monoclinic Nb-Al compound NbAl (No. 12)
functional: DFT-PBEsol
calculated band gap: 0.00 eV

orthorhombic FeCo3B2 (iron cobalt boride) (No. 42)
functional: DFT (LDA)
remark: doubtful: it includes the strain energy of another functional's geometry
formation energy: -0.35 eV/atom

tetragonal ZrHfO4 (zirconium hafnium oxide) (No. 119)
functional: GW (G0W0 from PBE)
calculated band gap: 5.90 eV

cementite-type Pd3P
functional: PET-OMAD-S (machine-learned potential)
volume: 14.2 Å³/atom
experiment: volume = 14.35 Å³/atom (diffraction)

tetragonal Ba2ZrSnO6 (barium zirconium tin oxide) (No. 123), -0.5% uniaxial strain along [100]
functional: HSE06@PBE
calculated smallest direct gap: 4.289 eV
experiment: unstrained BaZr0.5Sn0.5O3 (alloy, Pm-3m): band gap = 4.2 eV (UV-vis diffuse reflectance at room temperature)

tetragonal Cu-Al compound Cu15Al4 (No. 123), -3% biaxial strain in the (001) plane
functional: EAM (force field)
volume: 12.1 Å³/atom

Ga6AsN5 (P31m)
functional: GFN1-xTB (tight binding)
bulk modulus: 85 GPa

tetragonal BiCuSeO (No. 129), -3% biaxial strain in the (110) plane
functional: vdW-DF
volume: 18.4 Å³/atom

trigonal PtS2 (platinum(IV) sulfide) (No. 164), +3% uniaxial strain along [1-100], other dimensions held
functional: optB88-vdW
calculated band gap: 0.31 eV
experiment: unstrained PtS2 (P-3m1): band gap = 0.95 eV

monoclinic Cs2HgCl4 (caesium tetrachloromercurate) (No. 4)
functional: GLLB-SC
remark: doubtful
hole mass (harmonic mean over directions): 1.698 m_e

rhombohedral MnTi2HfO6 (manganese titanium hafnium oxide) (No. 146)
functional: DFT (r2SCAN)
net magnetic moment: 0.55 μB/atom

tetragonal HfTiO4 (hafnium titanate) (No. 115)
functional: hybrid DFT (HSE06)
calculated band gap: 3.96 eV
experiment: HfTiO4 (orthorhombic, Pbcn): optical gap = 3.42 eV (nanostructure, nanocrystalline sputtered film, allowed indirect transition, optical transmission)